Crystal  Space group  Functional  Cell volume per atom [Å^3/atom]  experiment
cesium lanthanum rhodium arsenide (CsLaRh4As4)  P4/mmm  DFT (r2SCAN)  21.7  -
Ta3WSi4As4  P4mm  DFT-LDA  15.3  -
defect chalcopyrite CdIn2Te4  -  r2SCAN+rVV10  35.3  volume = 34.10 Å³/atom (diffraction)
AlPH4Cl4  Pnma  r2SCAN+rVV10  18.8  -
SmCoAl  Pnma  DFT (r2SCAN)  18.6  -
zirconium nitride (Zr10N11)  P-3m1  DFT (r2SCAN)  12.2  -
Al34(NH)4(NH2)N31  Cm  DFT (r2SCAN)  9.9  -
HfPt4 intermetallic  P4/m  DFT (r2SCAN)  15.9  -